Task: estimate the HSE06 result for RuLaBa2O6 in #2.
Answer: volume 15.5 Å^3/atom
In experiments on RuLaBa2O6 (P-1), the volume is 15.59 Å³/atom (diffraction).

Q: What does PET-OMat-S (machine-learned potential) give for TiW2Se6 in #187 (remark: doubtful: it includes the strain energy of another functional's geometry)?
A: The ΔHf is -0.68 eV/atom.

Q: What does GFN1-xTB (tight binding) give for ordered AlP0.5As0.5 in #166 (at the lattice parameters of Ga2PAs)?
A: The stiffness matrix element C44 is 21.72 GPa, the Poisson's ratio (Hill) is 0.275, the longitudinal wave velocity of the polycrystalline aggregate is 5.036 km s⁻¹, the S-wave velocity of the polycrystalline material is 2.805 km s⁻¹ and the θD^el is 320.6 K.

Task: estimate the SevenNet-l3i5 (machine-learned potential) result for RuCaBaBO6 in #216 (remark: not the ground state).
Answer: lowest zone-centre optic mode frequency (negative when imaginary) -693.9 cm^-1

Q: What does r2SCAN give for InTa8 in #139?
A: The computed Eg is 0.00 eV.

Q: What does PBEsol give for Mo3Rh2Ni in P-6m2 (remark: without LO-TO splitting)?
A: The highest-frequency Γ mode without LO–TO splitting is 248 cm^-1.

Task: estimate the WC result for CaGe2S3 in #139.
Answer: directional harmonic mean hole mass ⟨1/mh*⟩⁻¹ 0.102 mₑ

Q: What does r2SCAN give for ordered Hg0.6Zn0.4S in #160 (biaxial ε∥ = +1%, (11-20) plane)?
A: The volume is 23.6 Å^3/atom.

Task: estimate the HISS result for IrLiS2 in #164.
Answer: lowest zone-centre optic mode frequency (negative when imaginary) 156.5 cm^-1

Q: What does r²SCAN+D3(BJ) give for SnTe2 in #186 (+1.5% [0001] uniaxial strain)?
A: The volume is 32.0 Å^3/atom.

Q: What does PET-OMAD-S (machine-learned potential) give for SnAg3Pt4 in #139 (under biaxial strain of +2.4% in the (110) plane, other dimensions fixed)?
A: The energy difference ΔE with respect to the unstrained lattice is 20.41 meV per atom and the ⟨σ∥⟩ (tension positive) is 7.986 GPa.

Task: estimate the PBEsol result for Ca2Ti2SnO8 in C2/m (-1.5% uniaxial strain along [001]).
Answer: computed Eg 3.07 eV

Q: What does rVV10 give for CH4N2Te in #18 (at 0.5 gigapascals)?
A: The directional harmonic mean hole mass ⟨1/mh*⟩⁻¹ is 0.760 mₑ.

Q: What does LDA give for Zn2CdMgO4 in #156?
A: The ΔHf is -1.75 eV/atom.

Task: estimate the SCAN result for SnZr3TaO10 in #160.
Answer: density of states within about 0.4 eV of the Fermi energy 0.131 states/eV per atom

Q: What does PBEsol give for Sr2Co2CuO5 in Amm2?
A: The density of states within about 0.2 eV of the Fermi energy is 0.621 states/eV per atom, the DOS spin polarization near EF is -48.87 % and the largest on-site spin moment is 1.528 μB.

Task: estimate the LDA result for Ni5Co4Ru in #156.
Answer: net magnetic moment μ 0.87 μ_B/atom

Q: What does r2SCAN give for Pd3Rh2 in #166 (+0.8% [1-100] uniaxial strain)?
A: The volume is 14.5 Å^3/atom.

Q: What does PBEsol give for GdLaGeN2O2 in #156?
A: The average electron effective mass is 0.57 mₑ.

Task: estimate the PBEsol result for Sn2In3Ni4Sb in #156 (biaxial ε∥ = -2.4%, (0001) plane).
Answer: density of states within about 0.2 eV of the Fermi energy 0.362 states/eV per atom, energy difference ΔE with respect to the unstrained lattice 10.22 meV per atom and ⟨σ∥⟩ (tension positive) -3.757 GPa

Task: estimate the rVV10 result for CCl3F3Sn in #12.
Answer: computed Eg 3.31 eV

Task: estimate the PET-OMat-S (machine-learned potential) result for ZnCd3Mg2S6 in #10 (-2% [001] uniaxial strain).
Answer: energy difference ΔE with respect to the unstrained lattice 2.163 meV per atom and uniaxial normal stress (compression negative) -1.730 GPa

Q: What does HSE06 give for Pd2Lu2Li2SiGe in #160?
A: The volume is 16.2 Å^3/atom.

Q: What does PBEsol give for Sc6CN2 in #12?
A: The lowest zone-centre optic mode frequency (negative when imaginary) is 173.8 cm^-1.